Computed values

monoclinic Mg3SnSi2O8 in C2/m was studied in DFT (PBEsol), where its computed band gap equals 2.30 eV.
tetragonal MgGeO2 in I4mm was studied in HSE06+D3(BJ), where its computed band gap equals 2.58 eV.
monoclinic ordered Mg0.8Zn0.2Se0.4Te0.6 in Cm was studied in HSE06 hybrid DFT, where its computed band gap equals 2.48 eV.
monoclinic lead cadmium sulfide PbCd2S3 in C2/c was studied in r2SCAN-L, where its computed band gap equals 0.72 eV.
Within HSE06 hybrid DFT, rhombohedral Au3TeO3F3 in R3 (at the lattice parameters of Ag3TeO3F3) is found to have a computed band gap of 0.00 eV.
Within HSEsol+SOC, monoclinic La4FeCuCo2Ge8 in Cm (at 5 GPa) is found to have a computed band gap of 0.00 eV.
tetragonal vanadium boride V2B in I4/mcm (at 10 GPa) was studied in LAK, where its computed band gap equals 0.00 eV.
Within optB88-vdW, YRu3Si2 in P6/mmm (-2% biaxial strain in the (10-10) plane) is found to have a computed band gap of 0.00 eV.
Within DFT (PBEsol), tetragonal ordered Mg0.5Cd0.5Se in I-42d (at the lattice parameters of MgHgSe2) is found to have a computed band gap of 1.44 eV.
orthorhombic Ca2MgCu2 intermetallic in Immm was studied in BEEF-vdW, where its computed band gap equals 0.00 eV.
tetragonal strontium platinum zinc arsenide SrPtZnAs2 in I-4m2 was studied in r2SCAN meta-GGA, where its computed band gap equals 0.00 eV.
epsilon-TeI4 (+1.5% [001] uniaxial strain) was studied in PBE0@PBE, where its computed band gap equals 3.08 eV.
Within PBEsol+DMFT, MnPd5Si in P4/mmm is found to have a computed band gap of 0.00 eV.
alpha-BaCu2Se2 (+1.5% isotropic strain within the (001) plane) was studied in HSE06 hybrid DFT, where its computed band gap equals 1.74 eV. In the lab, unstrained BaCu2Se2 (Pnma) shows a band gap of 1.8 eV (powder, 295 K, diffuse reflectance).
orthorhombic CO2 in Pbcn was studied in DFT-LDA, where its computed band gap equals 7.43 eV.
Within WC, orthorhombic ordered Sn0.2Ge0.8S in Immm (at the lattice parameters of SnGe4Se5) is found to have a computed band gap of 0.00 eV.
PbAs in P-3m1 was studied in rev-vdW-DF2, where its computed band gap equals 0.00 eV.
Within AM05, trigonal Ge3Sn4 in P-3m1 is found to have a computed band gap of 0.00 eV.
triclinic C12H12Cl4CuN2 in P-1 was studied in HSE06+D3(BJ), where its computed band gap equals 2.28 eV.
Within LC-ωPBE, Fe-langasite Ba3Fe3Si2TaO14 (FM configuration) is found to have a computed band gap of 9.15 eV.
monoclinic tantalum selenide Ta2Se3 in P21/m (+0.5% [100] uniaxial strain) was studied in HSE06 hybrid DFT, where its computed band gap equals 0.00 eV.
Within HSE06+D3(BJ), cubic P in Pa-3 (at 3 GPa) is found to have a computed band gap of 0.00 eV. Experiment gives P (black phosphorus) at ambient pressure a band gap of 0.3 eV (multilayer).
Within HISS, orthorhombic Au7AgCuSn3 intermetallic in Imm2 (-1.2% [010] uniaxial strain) is found to have a computed band gap of 0.00 eV.
monoclinic Hf2VS4Se2 in Cm was studied in MGGAC, where its computed band gap equals 0.00 eV.